Computed values

## vanadium antimonate (Cc)
r2SCAN+rVV10 results
enthalpy of formation: -2.1 eV/atom

## V<sub>2</sub>Ga<sub>5</sub> (P4/mbm)
r2SCAN results
enthalpy of formation: -0.3 eV/atom
observed: formation enthalpy = -116 kJ/mol (powder, 298 K, direct synthesis calorimetry)

## Na5(CN2)2(N3) (P-1)
r2SCAN+rVV10 results
enthalpy of formation: -0.4 eV/atom

## zinc phosphorus trisulfide (C2/m)
optB86b-vdW results
enthalpy of formation: -0.4 eV/atom

## Cs<sub>2</sub>PtS<sub>2</sub> (Immm)
r2SCAN results
enthalpy of formation: -1.1 eV/atom

## Zr<sub>3</sub>PdPt<sub>2</sub>Sn<sub>3</sub> (P3m1)
r2SCAN+rVV10 results
enthalpy of formation: -1.1 eV/atom

## Li<sub>2</sub>MgBiH (Immm)
optB86b-vdW results
enthalpy of formation: -0.3 eV/atom

## RbNaTiO<sub>3</sub> (C2/c)
r2SCAN+rVV10 results
enthalpy of formation: -2.7 eV/atom

## LiCu<sub>4</sub>Be (P-6m2)
r2SCAN results
enthalpy of formation: 0.1 eV/atom

## InSnTe<sub>2</sub> (R-3m)
r2SCAN+rVV10 results
enthalpy of formation: -0.3 eV/atom

## LaAuSb<sub>2</sub> (P4/nmm)
PBEsol results
enthalpy of formation: -0.8 eV/atom

## ordered Ba<sub>0.5</sub>Ca<sub>0.5</sub>I<sub>2</sub> (P2/c)
r2SCAN+rVV10 results
enthalpy of formation: -1.9 eV/atom

## CsMg4SnSb2 (P4/mmm)
r2SCAN results
enthalpy of formation: -0.5 eV/atom

## CsAsSe<sub>2</sub> (P2<sub>1</sub>/c)
r2SCAN+rVV10 results
enthalpy of formation: -0.7 eV/atom

## YRh<sub>3</sub>B<sub>2</sub> (P6/mmm)
r2SCAN results
enthalpy of formation: -0.8 eV/atom

## thallium(III) bromide (R-3m)
r2SCAN+rVV10 results
enthalpy of formation: -0.5 eV/atom
observed: TlBr3 (phase not stated): formation enthalpy = -59 kcal/mol (298 K)